At the r2SCAN+rVV10+SOC level, the MnP-type PdSi (001) surface (18.3-Å-thick slab) (remark: doubtful: it includes the strain energy of another functional's geometry) shows a surface energy σ of 1.96 J m-2.
When GaP (F-43m) is measured, the formation enthalpy is -102.5 kJ/mol (cubic, 298 K). According to r²SCAN, zinc-blende GaP in F-43m (remark: doubtful: it includes the strain energy of another functional's geometry) has an enthalpy of formation of -0.51 eV per atom.
At the PBE+D3(BJ) level, a 2D slab of InS in C2/m, monoclinic (3 ML) shows an IP of 5.80 eV.
Experimentally, VF3 (R-3c) has a volume of 12.95 Å³/atom (diffraction). According to PBEsol, VF$_3$ in R$\bar{3}$c, rhombohedral has a volume per atom of 12.6 Å³ per atom.
In the lab, bulk InGaS3 (P61) shows a band gap of 2.73 eV (imaging spectroscopic ellipsometry). At the HSE06@PBE level, the (11-20) surface of InGaS3 in R3c (12.7 Å film) (remark: doubtful: the cells may differ in a second way, such as a distortion that only some of them made, so their differences needn't come from the stated change) shows a calculated E$_{gap}$ of 2.41 eV.
According to HSE06, a 2D slab of Si$_6$As$_5$P (remark: doubtful) has an electron affinity χ of 3.57 eV.
At the r²SCAN level, the point defect V$_\text{Mg}^{0}$ in chalcopyrite MgSiAs$_2$ (supercell of 32 atoms) shows a mean outward NN displacement Δr around the defect of -0.117 Å and a largest displacement magnitude among host-lattice atoms of 0.144 Å.
According to LDA, WMo$_3$S$_5$Se$_3$ in Pm, monoclinic has a calculated E$_{gap}$ of 0.79 eV.
At the LDA level, the Pt$_2$GeSi (010) surface in P2$_1$/m, monoclinic (7.3-Å-thick slab) (remark: doubtful: it includes the strain energy of another functional's geometry) shows a surface energy σ of 1.76 J m-2.
Measurements on GaSe (P63mc) find a band gap of 2.3 eV (film, 3 layers, 77 K, scanning tunnelling spectroscopy). At the HSE06@PBE level, a sheet of delta-GaSe in P63mc (2 layers) shows a calculated smallest valence-to-conduction band gap at the same k-point of 2.377 eV.
According to HSE06, the In$_4$GaAs$_2$Sb$_3$ (010) surface in Cm, monoclinic (6.7-Å-thick slab) has an IP of 5.10 eV.
At the PBE level, a sheet of HfNI in R-3m (2 layers) shows a calculated smallest valence-to-conduction band gap at the same k-point of 2.173 eV.
At the optB88-vdW level, the point defect Ge$_\text{Si}$ (next to 2 Si and 4 Ti) in ZrTi$_3$Si$_8$ in Amm2, orthorhombic (Ge doping level: 12.5%) shows a density of states within about 0.4 eV of the Fermi energy of 0.302 states/eV per atom.
According to PBE, the point defect C$_\text{N}$ (next to 6 Hf) in Hf$_2$ZrTi$_2$N$_5$ in R$\bar{3}$m, rhombohedral (C doping level: 20%) has a density of states within about 0.4 eV of the Fermi energy of 0.345 states/eV per atom.
Experiment gives Ag2CO3 (P21/m) a band gap of 2.5 eV (monoclinic). According to HSE06@PBE, monoclinic Ag$_2$CO$_3$ has a calculated maximum gap around the Fermi energy of 1.826 eV and a calculated energy gap between occupied and unoccupied states of 1.826 eV.
At the LDA level, the WMoSi$_4$ (100) surface in Cmmm, orthorhombic (4.5-Å-thick slab) shows a work function φ of 4.53 eV.